First-principles data

Compound; Symmetry; Case; Method; Remark; Result; lab value
H4 Nb1 Ti1; #123; -; PBEsol; -; "longitudinal sound velocity vl (polycrystalline) 6.710 km/s; transverse acoustic velocity vT in polycrystalline form 3.226 km/s; Debye temperature derived from elastic moduli 555.9 K"; -
ZrSiC2; P3m1; -; r2SCAN; doubtful; reciprocal of the direction-averaged inverse hole effective mass 0.430 m₀; -
Hf1 Mo1 N4 Ti2; #99; -; PBEsol; without LO-TO splitting; highest-frequency Γ mode without LO–TO splitting 622 cm^-1; -
Hf1 Si1 Ti1; #160; -; PBEsol; -; volume per atom 18.6 Å³/atom; -
ScMg4; I4/m; -; PET-OMAD-S (machine-learned potential); -; lowest zone-centre optic mode frequency (negative when imaginary) 157.2 cm^-1; -
CaAl2Si2-type BaCd₂As₂; -; -; PBEsol; without LO-TO splitting; highest-frequency Γ mode without LO–TO splitting 165 cm^-1; -
C1 Ca1 Ga1; #129; -; SevenNet-l3i5 (machine-learned potential); without LO-TO splitting; highest-frequency Γ mode without LO–TO splitting 696 cm^-1; -
rock-salt BaS; Fm-3m; +1.5% biaxial strain in the (111) plane, other dimensions held; PET-OMat-S+D3(BJ) (machine-learned potential); -; "E_strain 4.401 meV per atom; mean in-plane normal stress in the tension-positive convention 1.397 GPa"; -
3C-SiC; #216; [110] axis strained uniaxially by +1.6%; EDIP (force field); -; volume per atom 10.5 Å³/atom; unstrained SiC (F-43m): volume 10.35 Å³/atom (diffraction)
Pt; #225; [110] axis strained uniaxially by -1.6%; EAM (force field); -; volume per atom 15.0 Å³/atom; unstrained Pt (Fm-3m): volume 15.09 Å³/atom (diffraction)
Al1 In2 Sc1; #123; -; PBEsol; -; calculated VBM–CBM gap 0.00 eV; -
hcp Y; -; -; PBE; doubtful: the k-mesh, or the interpolation on it, may be too coarse; average DOS within approximately ±0.2 eV of the Fermi level 1.996 states/eV per atom; -
O1 Zn1; #216; biaxial ε∥ = +1.5%, (111) plane; Tersoff (force field); -; "E_strain 3.652 meV per atom; mean in-plane normal stress in the tension-positive convention 3.317 GPa"; -
Cu3 Rh1; #221; -; PBE; -; volume per atom 12.7 Å³/atom; -
Al1 Ru1 Ti2; #225; -; PBEsol; -; "average DOS within approximately ±0.2 eV of the Fermi level 0.927 states/eV per atom; average Fermi velocity 2.319 10⁵ m/s; shear modulus (VRH average) 32.92 GPa; isotropic Young's modulus in the Voigt–Reuss–Hill (VRH) scheme 92.81 GPa; direction-averaged Drude plasma frequency 3.155 eV; orientation-averaged ρλ product 12.39 10⁻¹⁶ Ω m²"; -
α′-Ag₃In; -; under an applied pressure of 5 GPa; rev-vdW-DF2; -; calculated VBM–CBM gap 0.00 eV; -
Cr3Si-type V₃Pt; -; -; BLYP; -; average DOS within approximately ±0.2 eV of the Fermi level 1.488 states/eV per atom; -
Li1 Mg2 P2; #139; -; r2SCAN; -; "average DOS within approximately ±0.2 eV of the Fermi level 0.391 states/eV per atom; direction-averaged Drude plasma frequency 3.149 eV; in-plane Drude plasma frequency 2.961 eV; unscreened plasma frequency along c 3.495 eV; orientation-averaged ρλ product 22.79 10⁻¹⁶ Ω m²; in-plane ρ0 × λ (⊥ c) 26.84 10⁻¹⁶ Ω m²"; -
Al1 Co1 Cu1 Nb1; #99; -; MACE-MPA-0 (machine-learned potential); -; K0 162 GPa; -
rock salt TiN; -; under an applied pressure of 5 GPa; PBEsol; without LO-TO splitting; highest-frequency Γ mode without LO–TO splitting 554 cm^-1; -
half-Heusler LuPdSb; #216; -; PBEsol; -; K0 104 GPa; -
hexagonal graphite (C); -; sheared by +3% between the [11̄00] and [112̄0] axes; rev-vdW-DF2; -; "average distance from each atom to its closest neighbor 1.410 Å; shortest C nearest-neighbour distance 1.410 Å; largest C–ligand distance in the first coordination shell 1.438 Å"; -
hcp Mg; P63/mmc; -; LDA; -; "average DOS within approximately ±0.2 eV of the Fermi level 0.385 states/eV per atom; average Fermi velocity 10.07 10⁵ m/s"; -
Li3 Sb1; #225; -; PBEsol+D3; -; electron effective mass m* 0.35 m₀; -
Al2 As1 P1; #115; biaxial ε∥ = -1%, (001) plane; PBEsol; -; calculated smallest direct gap 1.343 eV; -
Li2CuGe; F-43m; -; rVV10; -; "average DOS within approximately ±0.2 eV of the Fermi level 0.273 states/eV per atom; average Fermi velocity 9.057 10⁵ m/s"; -
Al1 Ga1 N2; #160; under an applied pressure of 4.5 GPa; PBEsol+SOC; -; reciprocal of the direction-averaged inverse hole effective mass 0.517 m₀; -
Al1 Ga1 P2; #156; -; PBEsol; -; K0 86 GPa; -
Al2 Co1 Ru1; #123; 1:1 superlattice; PBEsol; -; "average DOS within approximately ±0.4 eV of the Fermi level 0.576 states/eV per atom; shear modulus (VRH average) 117.4 GPa; isotropic Young's modulus in the Voigt–Reuss–Hill (VRH) scheme 295.3 GPa; direction-averaged Drude plasma frequency 5.167 eV; in-plane Drude plasma frequency 5.340 eV; unscreened plasma frequency along c 4.802 eV"; -
cubic Li₂S; -; -; HSE06@PBE; -; calculated smallest direct gap 5.401 eV; -
SrGaSnH; P3m1; -; HSE06@PBE; -; calculated VBM–CBM gap 0.93 eV; -
epsilon-TaN; #189; under an applied pressure of 3 GPa; LDA; -; average DOS within approximately ±0.2 eV of the Fermi level 0.094 states/eV per atom; -